{"compound": "HfO6Sr2Ti", "space_group": "Amm2", "system": "-1.5% (001) biaxial strain", "method": "PBEsol", "remark": "doubtful", "effective mass of electrons [m₀]": 2.72}
{"compound": "Hf2KLaO6", "space_group": "I-42m", "system": "[001] axis strained uniaxially by +1.5%", "method": "vdW-DF", "atomic volume [A^3/atom]": 14}
{"compound": "CrHfNO", "space_group": "R3m", "method": "PBEsol", "atomic volume [A^3/atom]": 10}
{"compound": "Cu3V2Sb4", "space_group": "P63/mmc", "method": "PBE", "formation energy [eV per atom]": -0.1}
{"compound": "S3Sb2", "space_group": "R-3m", "method": "PBE+D3(BJ)", "K0 [GPa]": 38, "measured": "S3Sb2 (Pnma): bulk modulus 26.9 GPa (pressure-volume equation of state)"}
{"compound": "CdHg3SeTe3", "space_group": "Pmm2", "method": "Stillinger-Weber (force field)", "Hill shear modulus [GPa]": 16.98, "polycrystalline Young's modulus (Hill) [GPa]": 45.20, "polycrystalline Poisson's ratio ν (Hill average)": 0.331, "polycrystalline P-wave velocity [km s⁻¹]": 2.979, "polycrystalline transverse sound velocity [km s⁻¹]": 1.497, "elastic Debye temperature θD [K]": 157.1}
{"compound": "TaW", "space_group": "Cmmm", "method": "LDA", "formation energy [eV per atom]": -0.1}
{"compound": "Si3Ti3V2", "space_group": "P6_3/mcm", "system": "under biaxial strain of +3% in the (10-10) plane, other dimensions fixed", "method": "r²SCAN", "mean NN distance [Å]": 2.563, "minimum first-shell distance around Ti [Å]": 2.559, "distance from Ti to its farthest first-shell neighbor [Å]": 3.260}
{"compound": "CdO6Zn5", "space_group": "Cm", "system": "[100] axis strained uniaxially by +2%", "method": "PET-OMAD-S (machine-learned potential)", "strain energy per atom [meV/atom]": 1.454, "uniaxial stress (tension positive) [GPa]": 1.956}
{"compound": "Ba2VRuO6", "space_group": "P4/mmm", "method": "PBE", "remark": "doubtful", "net magnetic moment μ [μ_B/atom]": 0.1}
{"compound": "N2TiZr", "space_group": "R-3m", "method": "PBEsol", "atomic volume [A^3/atom]": 11}
{"compound": "Mg17La2", "space_group": "P63/mmc", "system": "-2% biaxial strain in the (11-20) plane", "method": "PBE", "atomic volume [A^3/atom]": 24, "measured": "unstrained Mg17La2 (P63/mmc): volume 25.05 Å³/atom (diffraction)"}
{"compound": "AlLa", "space_group": "Pm-3m", "method": "r²SCAN+SOC", "calculated band gap [eV]": 0.0, "measured": "AlLa (Cmcm): band gap 0 eV (a metal, no gap)"}
{"compound": "C5NbTa2V2", "space_group": "Imm2", "method": "r²SCAN", "D(E) averaged from about 0.2 eV below to about 0.2 eV above EF [states/eV per atom]": 0.428}
{"compound": "Zn3CdTe4", "space_group": "P-43m", "method": "LDA", "polycrystalline Poisson's ratio ν (Hill average)": 0.334, "polycrystalline P-wave velocity [km s⁻¹]": 3.683, "polycrystalline transverse sound velocity [km s⁻¹]": 1.840, "elastic Debye temperature θD [K]": 199.8}
{"compound": "BaHf2O6Sr", "space_group": "P4/mmm", "method": "r²SCAN", "remark": "doubtful: it includes the strain energy of another functional's geometry", "formation energy [eV per atom]": -3.7}
{"compound": "HfMoN2", "space_group": "P-3m1", "system": "-1.5% (0001) biaxial strain", "method": "PBE", "a [Å]": 2.916, "cell length c [Å]": 5.841, "mass density [g/cm^3]": 11.68, "mean NN distance [Å]": 2.215, "minimum first-shell distance around Hf [Å]": 2.256, "distance from Hf to its farthest first-shell neighbor [Å]": 2.256}
{"compound": "cubic O2Pr", "system": "at 4 GPa", "method": "rSCAN", "net magnetic moment μ [μ_B/atom]": 0.3}
{"compound": "quartz (O2Si)", "space_group": "P3_221", "method": "PBE", "remark": "doubtful: it includes the strain energy of another functional's geometry", "formation energy [eV per atom]": -2.6, "measured": "formation enthalpy -910.94 kJ/mol (alpha quartz)"}
{"compound": "BiCs4I12Nb", "space_group": "R-3m", "method": "PBE", "formation energy [eV per atom]": -1.1}
{"compound": "Al3GaN4", "space_group": "P3m1", "system": "[0001] axis strained uniaxially by -0.8%", "method": "PBEsol", "calculated band gap [eV]": 3.4, "measured": "Al0.75Ga0.25N (alloy, wurtzite, P63mc): band gap 5.25 eV (film, 300 K, deep-UV photoluminescence)"}
{"compound": "CNi6Si2", "space_group": "P-62m", "method": "PET-OMat-S (machine-learned potential)", "K0 [GPa]": 218}
{"compound": "AlCuTe2", "system": "ultrathin sheet, uniaxial strain of +6% in the sheet plane, transverse to the shortest primitive vector", "method": "PET-MAD-S 1.6 (machine-learned potential)", "strain energy per atom [meV/atom]": 19.92, "uniaxial stress (tension positive) [N/m]": 2.433}
{"compound": "Al6P2As3Sb", "space_group": "Cm", "system": "+1.6% uniaxial strain along [001]", "method": "PET-MAD-S 1.6 (machine-learned potential)", "atomic volume [A^3/atom]": 23}
{"compound": "Ag9InSn2", "space_group": "P-6m2", "method": "PBEsol", "calculated band gap [eV]": 0.0}
{"compound": "ClOTi", "space_group": "Pmmn", "system": "-1.5% (001) biaxial strain", "method": "rVV10", "D(E) averaged from about 0.2 eV below to about 0.2 eV above EF [states/eV per atom]": 0.565, "mean biaxial stress (tension positive) [GPa]": -2.639}
{"compound": "GeHfN8Si4", "space_group": "R3m", "method": "TPSS", "hole effective mass (harmonic mean over directions) [m₀]": 0.635}
{"compound": "GeLi4O4Zn", "space_group": "C2/m", "method": "PBEsol", "mass density [g/cm^3]": 3.760, "mean NN distance [Å]": 1.865, "a [Å]": 12.19, "b lattice parameter [Å]": 2.902, "cell length c [Å]": 5.910, "angle β between the conventional lattice vectors a and c [deg]": 103.9}
{"compound": "GeS", "system": "ultrathin sheet", "method": "PBEsol", "remark": "doubtful", "b lattice parameter [Å]": 4.028}
{"compound": "cubic antiperovskite Ba3BiN", "method": "r²SCAN", "mass density [g/cm^3]": 6.190, "mean NN distance [Å]": 3.001, "a [Å]": 5.543, "mean distance d_avg of the 2 nearest atoms from the Ba site [Å]": 2.772}
{"compound": "In2Ga3As5", "space_group": "I-4m2", "system": "+2.25% uniaxial strain along [110], other dimensions held", "method": "PBEsol", "remark": "without LO-TO splitting", "top zone-centre optical mode [cm⁻¹]": 253, "measured": "unstrained In0.4Ga0.6As (alloy, F-43m): highest zone-centre phonon 260 cm⁻¹ (far-infrared reflectivity)"}
{"compound": "ClK", "method": "r²SCAN+D4", "mean electronic dielectric constant ε∞": 2.260, "mean long-wavelength refractive index": 1.503, "extraordinary minus ordinary refractive index": 0.000, "measured": "electronic permittivity 2.1 (NaCl type, infrared reflectivity oscillator fit), refractive index 1.4904 (at 589 nm)"}